Within TASK, HfSn2SSe5 in P3m1 (-1.5% uniaxial strain along [1-100]) is found to have a computed band gap of 1.27 eV.
Al4N2AsSb in Pmm2 (+2% biaxial strain in the (100) plane, other dimensions held) was studied in r²SCAN+SOC, where its computed band gap equals 0.00 eV.
C6H8N2O2 in P21/c (at 3 GPa) was studied in HSE06+D3(BJ), where its computed band gap equals 3.04 eV.
Within BLYP, IrPtRh4Ni2Al8 in Imm2 is found to have a computed band gap of 0.00 eV.
C14H14N4O6 in P-1 was studied in GW (G0W0 from PBE), where its computed band gap equals 4.43 eV.
Experimentally, H2V2O5 (C2/m) has an optical gap of 1.2 eV (nanostructure, absorption onset from reflectance). Within r²SCAN, H2V2O5 in C2/m is found to have a computed band gap of 0.00 eV.
Within HSE06, Co2SSe in I-42d is found to have a computed band gap of 0.00 eV.
In the lab, NbI5 (phase not stated) at ambient pressure shows a band gap of 1.0 eV. NbI5 in P-1 (at 4 GPa) was studied in HSE06+D3(BJ), where its computed band gap equals 0.90 eV.
Within r²SCAN, Ba3TiAl2O9 in P-3m1 is found to have a computed band gap of 0.00 eV.
Cr2PdTe6 in P-31m (at 2 GPa) was studied in MS-B86bl, where its computed band gap equals 0.00 eV.
Within BEEF-vdW, MnFe6Pt in Pmm2 is found to have a computed band gap of 0.00 eV.
Within r²SCAN, an atomically thin sheet of As2Sb2STe5 is found to have a computed band gap of 0.56 eV.